DFT results

HSE06 predicts that Pd2CrO6 in P-1 has a computed smallest valence-to-conduction band separation at the same k-point of 2.19 eV.
HSE06 gives BaYAgTe2S in Cmcm a computed smallest valence-to-conduction band separation at the same k-point of 2.10 eV, a computed energy gap including spin-orbit interaction of 1.37 eV and a computed direct band gap with SOC of 1.93 eV.
r2SCAN+rVV10 gives C12H6HgI2N2O2 in Cc a computed smallest valence-to-conduction band separation at the same k-point of 1.22 eV and a computed energy gap including spin-orbit interaction of 1.05 eV.
HSE06 predicts that C20H5F5 in P-1 has a computed smallest valence-to-conduction band separation at the same k-point of 2.54 eV and a computed energy gap including spin-orbit interaction of 2.54 eV.
HSE06 predicts that PH4At in P4/nmm has a computed smallest valence-to-conduction band separation at the same k-point of 4.12 eV, a computed energy gap including spin-orbit interaction of 3.23 eV and a computed direct band gap with SOC of 3.25 eV.
r2SCAN+rVV10 predicts that C4H12N10O8 in P-1 has a computed smallest valence-to-conduction band separation at the same k-point of 1.96 eV.
HSE06 gives Pd(NO3)2·2H2O in P21/c a computed smallest valence-to-conduction band separation at the same k-point of 3.91 eV and a computed energy gap including spin-orbit interaction of 3.85 eV.
HSE06 gives Rb2SeI4 in I4/mmm a computed smallest valence-to-conduction band separation at the same k-point of 2.42 eV, a computed energy gap including spin-orbit interaction of 2.29 eV and a computed direct band gap with SOC of 2.34 eV.
HSE06 predicts that TiGeSe4 in Cmc21 has a computed smallest valence-to-conduction band separation at the same k-point of 1.02 eV and a computed energy gap including spin-orbit interaction of 0.92 eV.
r2SCAN predicts that CsPb(BF4)3 in Cm has a computed smallest valence-to-conduction band separation at the same k-point of 7.57 eV and a computed energy gap including spin-orbit interaction of 6.26 eV.
HSE06 predicts that CaSnO3 in R-3c has a computed smallest valence-to-conduction band separation at the same k-point of 4.19 eV, a computed energy gap including spin-orbit interaction of 4.09 eV and a computed direct band gap with SOC of 4.19 eV. Measurements on CaSnO3 (Pnma) find a band gap of 4.6 eV (powder, diffuse reflectance).
HSE06 gives Ba2HBr2F in P-4m2 a computed smallest valence-to-conduction band separation at the same k-point of 4.87 eV and a computed energy gap including spin-orbit interaction of 4.85 eV.
HSE06 gives Ba2Mn3O8 in C2/m a computed smallest valence-to-conduction band separation at the same k-point of 3.16 eV.
HSE06 predicts that NaBaInSe3 in Cmcm has a computed smallest valence-to-conduction band separation at the same k-point of 1.99 eV and a computed energy gap including spin-orbit interaction of 1.89 eV.
HSE06 gives CsTl2V3F12 in R-3m a computed smallest valence-to-conduction band separation at the same k-point of 3.18 eV and a computed energy gap including spin-orbit interaction of 3.18 eV.
r2SCAN predicts that Er2S3 in P21/m (remark: 4f levels left out) has a computed smallest valence-to-conduction band separation at the same k-point of 1.48 eV. In experiments on Er2S3 (monoclinic, P21/m), the band gap is 2.58 eV (single crystal).
r2SCAN+U gives SrMn(CO3)2 in R-3 a computed smallest valence-to-conduction band separation at the same k-point of 4.39 eV.
HSE06 gives BaGdAuSe2S in Cmcm a computed smallest valence-to-conduction band separation at the same k-point of 2.33 eV and a computed energy gap including spin-orbit interaction of 1.95 eV.
HSE06 predicts that LiTlPuCl6 in P-31c has a computed smallest valence-to-conduction band separation at the same k-point of 2.00 eV.
HSE06 gives SrAs in Pbca a computed smallest valence-to-conduction band separation at the same k-point of 1.26 eV and a computed energy gap including spin-orbit interaction of 1.17 eV.
HSE06 gives Sn4GeTe4Se in R3m a computed smallest valence-to-conduction band separation at the same k-point of 0.45 eV, a computed energy gap including spin-orbit interaction of 0.17 eV and a computed direct band gap with SOC of 0.30 eV.
r2SCAN predicts that K2In2RuO6 in C2/m has a computed smallest valence-to-conduction band separation at the same k-point of 0.29 eV.
HSE06 predicts that KSr2TaO5 in Immm has a computed smallest valence-to-conduction band separation at the same k-point of 4.98 eV, a computed energy gap including spin-orbit interaction of 4.85 eV and a computed direct band gap with SOC of 4.91 eV.
HSE06 predicts that RbThTcN4 in P21/m has a computed smallest valence-to-conduction band separation at the same k-point of 3.12 eV, a computed energy gap including spin-orbit interaction of 2.99 eV and a computed direct band gap with SOC of 3.12 eV.